DFT results

At the r2SCAN+rVV10 level, BiScSnO6 (space group P42nm) shows a volume of 13 Å³/atom.
According to r2SCAN+rVV10, Al$_{3}$Y$_{5}$Se$_{12}$ (space group Ia$\bar{3}$d) has a volume of 26 Å³/atom.
At the r2SCAN+rVV10 level, Cu$_{3}$Bi$_{2}$Cs$_{3}$O$_{6}$ (space group R$\bar{3}$m) shows a volume of 22 Å³/atom.
At the r2SCANh level, AuAgSe (space group C2/m) shows a volume of 22 Å³/atom.
At the DFT-r2SCAN level, Hg$_{7}$TiMg$_{8}$ (space group P4mm) shows a volume of 20 Å³/atom.
According to DFT-r2SCAN, W$_{2}$Ta$_{2}$Sc$_{3}$CsO$_{16}$ (space group P2/c) has a volume of 13 Å³/atom.
At the DFT-r2SCAN level, Nb3Al2C2 (space group I4/mmm) shows a volume of 14 Å³/atom.
At the DFT-r2SCAN level, Pt$_{48}$Sc$_{16}$B (space group Fm$\bar{3}$m) (without spin polarization) shows a volume of 16 Å³/atom.
According to DFT-r2SCAN, La5RuS4 (space group I4/m) has a volume of 26 Å³/atom.
According to r2SCAN+D4, RhSc$_{2}$Te$_{6}$ (space group P$\bar{3}$1m) has a volume of 29 Å³/atom.
According to DFT-r2SCAN, V$_{17}$S$_{32}$ (space group C2/m) has a volume of 18 Å³/atom.
At the DFT-r2SCAN level, Ni$_{4}$CuCa$_{3}$Sr$_{3}$O$_{15}$ (space group P1) shows a volume of 12 Å³/atom.
According to r2SCAN+rVV10, Zn$_{2}$Mg$_{7}$As$_{2}$Te$_{6}$ (space group P$\bar{4}$m2) has a volume of 30 Å³/atom.
At the DFT-r2SCAN level, SrSi7P10 (space group P1) shows a volume of 20 Å³/atom.
According to DFT-r2SCAN, HgW$_{3}$V (space group P4/nmm) has a volume of 17 Å³/atom.
At the DFT-PBEsol level, Cs2PtCd (space group P-3m1) shows a volume of 40 Å³/atom.
According to DFT-HSE06, InZn$_{2}$AgS$_{4}$ (space group Pc) has a volume of 22 Å³/atom.
According to r2SCAN+U, Si$_{2}$TeO$_{7}$ (space group P$\bar{3}$1c) has a volume of 14 Å³/atom.
According to DFT-r2SCAN, SiO$_{2}$ (silica) (space group P$\bar{6}$2c) has a volume of 19 Å³/atom. When SiO2 (P3221) is measured, the volume is 12.55 Å³/atom (diffraction).
According to DFT-r2SCAN, Zr16InC8Te7 (space group P-6m2) has a volume of 18 Å³/atom.
At the DFT-r2SCAN level, NbNiSr$_{2}$O$_{6}$ (space group I4/m) shows a volume of 12 Å³/atom.
At the DFT-r2SCAN level, ZnHg$_{6}$TiMg$_{8}$ (space group Pmm2) shows a volume of 20 Å³/atom.
According to DFT-r2SCAN, NbHf$_{5}$C$_{6}$ (space group C2/m) has a volume of 12 Å³/atom.
At the DFT-r2SCAN level, TaCo4Al3 (space group I4/mmm) shows a volume of 12 Å³/atom.